Within DFT-PBEsol, Ca1 O4 W1 (100) (I41/amd, No. 141) (d_slab = 3.7 Å) is found to have an ionization potential of 7.5 eV.
The (010) surface of La2ZnIrO6 (P21/c) (8.6 Å film) was studied in r²SCAN+D3(BJ), where its ionization potential equals 4.7 eV.
Within DFT-r2SCAN, Se1 Sn1 (110) (I4/m, No. 87) (d_slab = 12.1 Å) is found to have an ionization potential of 5.4 eV. Experiment gives Se1 Sn1 (orthorhombic (GeS-type, Pnma)) an ionisation energy of 4.92 eV ((100) face, XPS secondary cut-off).
Within DFT-PBEsol, La1 Mg1 N1 O1 (100) (Pca21, No. 29) (d_slab = 5.7 Å) is found to have an ionization potential of 3.4 eV.
F4 Ni1 Sr1 (010) (Cmc21, No. 36) (d_slab = 7.2 Å) was studied in r²SCAN+rVV10 (remark: not the ground state), where its ionization potential equals 6.2 eV.
La3 Sb2 Sn1 (100) (Immm, No. 71) (d_slab = 9.0 Å) was studied in DFT-HSE06, where its ionization potential equals 3.8 eV.
Cd1 Hg1 S2 (11-20) (P3m1, No. 156) (d_slab = 6.2 Å) was studied in DFT-r2SCAN, where its ionization potential equals 6.1 eV.
Cl6 La1 Na3 (11-20) (R-3, No. 148) (d_slab = 7.0 Å) was studied in DFT-r2SCAN, where its ionization potential equals 7.3 eV.
Within optB86b-vdW, a two-dimensional crystal of Mg1 P1 Se3 (R-3, No. 148) (number of layers: 1) is found to have an ionization potential of 6.0 eV.
Ge1 Li2 Ra1 Se4 (100) (I-42m, No. 121) (d_slab = 3.5 Å) was studied in DFT-r2SCAN, where its ionization potential equals 5.7 eV.
Within HSE06+D3, a two-dimensional crystal of Cl2 Nb1 Se2 (P-1, No. 2) (2 ML) is found to have an ionization potential of 5.8 eV.
Within DFT (LDA), a two-dimensional crystal of Cl6 Na2 Zr1 (R-3, No. 148) (3 ML) is found to have an ionization potential of 8.2 eV.